Calculated properties

VASP (PBEsol with hybrid band edges) run on GaAs grown at 800 °C (anion share 0.5) with Be at a doping level of 10^17.4 cm⁻³ finished: log10 of the p-type carrier density in 1/cm³ = 17.36, thermodynamic supersaturation = -1.11 eV
DFT (PBE) run on BeH2Rh2(103) slab (#139) finished: workfunction = 5.13 eV
HSE06 hybrid DFT run on antiperovskite AsMg3N (#221) finished: calculated minimum direct energy gap = 2.31 eV
r2SCAN+rVV10 run on I6Mg2Pb (#164) finished: total (electronic + ionic) dielectric constant = 9.7
r2SCAN meta-GGA run on Cu4KSb2(0001) slab (#166), another cut of the same face finished: surface formation energy = 0.57 J/m^2
r2SCAN meta-GGA run on AlK4NaO4 (#50) finished: magnetic moment = 0.00 μB/atom
DFT (PBEsol) run on BeO4U (#63), compare: mixture finished: Eg (PBEsol) = 1.85 eV
a learned potential, on slabs that it relaxed and DFT didn't run on GdHI (P-6m2), face: (0 0 1) finished: area-weighted surface energy of the Wulff shape (MLIP-relaxed slabs, no DFT relaxation) = 0.45 J/m^2, fractional contribution of the dominant facet family to the Wulff surface area, using MLFF-relaxed rather than DFT-relaxed slabs = 36 %, flatness of the Wulff polyhedron based on surface slabs relaxed only with a machine-learned force field = 1.75, equilibrium crystal shape (ECS) elongation from MLFF-relaxed slabs without DFT relaxation = 1, sphericity of the equilibrium crystal shape from slabs relaxed with a machine-learning potential rather than DFT = 0.92, A({001})/A_total in the Wulff construction (slabs relaxed by MLIP only, not DFT) = 27 %
r2SCAN+rVV10 run on WMo2O9 (P21/m) finished: formation energy per atom = -2.13 eV atom⁻¹
r2SCAN+rVV10 run on perovskite CaH3Ni finished: mean atomic volume = 8.5 Å^3/atom; vs observed: volume = 8.96 Å³/atom (diffraction)
GW (G₀W₀@r2SCAN) run on RbAlO2 (Fd-3m) finished: calculated bandgap = 6.57 eV
r2SCAN meta-GGA run on TbAl3 (R-3m) finished: mean atomic volume = 19.2 Å^3/atom
PET-MAD, on structures that it relaxed and DFT didn't run on Rh2Sb(100) slab (#62) (remark: on (100), with the saddle 0.67 eV below the gas) finished: energy barrier for dissociating gaseous H2 on the surface from a machine learning force field (MLFF), with structures optimised by the same model = 0.00 eV
VASP (PBEsol with hybrid band edges) run on GaSb with 40% AlSb, doped with 10^18 cm⁻³ Zn, grown at 520 °C with anion share 0.5 and 10^−3 bar of hydrogen, annealed at 350 °C finished: log10 of the p-type carrier density in 1/cm³ = 17.92, log₁₀ of the concentration of compensating charges in cm⁻³ = 13.51, log₁₀ of the solubility C_sol in cm⁻³ = 19.79, thermodynamic supersaturation = -0.599 eV
DFT (PBE) run on BaSi2 (P6/mmm), (20-21) surface finished: workfunction = 2.83 eV
r2SCAN+rVV10 run on LuOBr (lutetium oxybromide) (#129) finished: calculated density = 7.74 g/cm^3, energy relative to the most stable decomposition products = 13 meV per atom, crystal binding energy relative to isolated atoms = 6.15 eV atom⁻¹
RPBE against the same mixture run on C4Ga2Ta2Ti3 (#166), compare: mixture finished: RPBE reaction energy for formation from the competing phases = 19 meV per atom
PBEsol energies in the five-frequency model run on Sb dissolved in Cu at 370°C under −1.5 GPa (remark: positive pressure is hydrostatic tension) finished: Q (impurity diffusion) = 1.80 eV
r2SCAN meta-GGA run on AsCoFeGe (#14) finished: maximum on-site magnetic moment = 1.74 Bohr magnetons, spontaneous magnetization = 0.00 T, spin polarization ratio at the Fermi energy (absolute value) = 0.0 %, energy gain of the FM state over the most stable alternative spin configuration = -74 meV per magnetic atom
HSE06 hybrid DFT run on Zn3TeSe2 (P3m1) finished: calculated minimum direct energy gap = 1.56 eV
r2SCAN+rVV10 run on Na3YCl6 (R-3) finished: calculated density = 2.40 g/cm^3, energy relative to the most stable decomposition products = 9 meV per atom, crystal binding energy relative to isolated atoms = 3.92 eV atom⁻¹
r2SCAN meta-GGA run on Ba2PdPt2 (Cmce) finished: calculated density = 10.14 g/cm^3, crystal binding energy relative to isolated atoms = 4.72 eV atom⁻¹, total DOS at the Fermi energy = 0.252 per eV per atom
r2SCAN+rVV10 run on cubic perovskite CsCaCl3 (Pm-3m) finished: formation energy per atom = -2.69 eV atom⁻¹
HSE06 hybrid DFT run on NaCuO2 (sodium cuprate(III)) (#63) finished: calculated minimum direct energy gap = 2.86 eV